Computed values

* 3C-silicon carbide, ε<sub>biax</sub> = +1% in the (001) plane, all other strains zero: PBEsol static dielectric constant 10.5 [experiment: unstrained SiC (3C, F-43m): static permittivity 9.7 (298 K)]
* HgZn<sub>7</sub>Te<sub>8</sub> (Pm, monoclinic), ε<sub>biax</sub> = +3% in the (010) plane, all other strains zero: r2SCAN avg. NN distance r<sub>NN</sub> 2.706 angstrom, shortest Zn–neighbor distance in the first coordination shell 2.671 angstrom, d<sub>max</sub> from Zn to its first coordination shell 2.751 angstrom
* CdZnSe2 (P-3m1), on the lattice of CdZnTe2: r2SCAN+rVV10 conduction-band effective mass 0.17 m_e
* RuPdGe (P4/nmm, tetragonal), (001) plane strained biaxially by +1.5%: PBE volume 15.8 Å³ per atom
* Pb<sub>2</sub>TaSnO<sub>6</sub> (P4/mmm, tetragonal): LDA volume 13.3 Å³ per atom
* W3Mn3C (Fd-3m): PBE largest local magnetic moment (spin contribution) 0.600 μ_B
* HfMoSi (Pnma, orthorhombic), applied [100]–[010] shear of +2.25%: MACE-MPA-0 (machine-learned potential) energy relative to the unstrained structure 3.588 meV per atom, τ<sub>shear</sub> 3.086 GPa
* MgZn<sub>5</sub>O<sub>6</sub> (P3m1, trigonal), [1-100] axis strained uniaxially by -1.5%: PBEsol calculated E<sub>g</sub>^dir 0.901 eV
* CdSnGe2O7 (C2), -1.6% biaxial strain in the (001) plane: r2SCAN volume 12.8 Å³ per atom
* CdGe2SiTe5 (P3m1), -0.8% biaxial strain in the (0001) plane: LDA (remark: doubtful) energy relative to the unstrained structure 0.501 meV per atom
* KC (I41/acd): LDA volume 24.2 Å³ per atom [experiment: volume 26.00 Å³/atom (diffraction)]
* Sn<sub>4</sub>S<sub>7</sub>Se (Cm, monoclinic), +2% [001] uniaxial strain, lateral dimensions fixed: PBE+D3(BJ) energy relative to the unstrained structure 3.265 meV per atom, axial stress under uniaxial loading (tensile positive) 2.309 GPa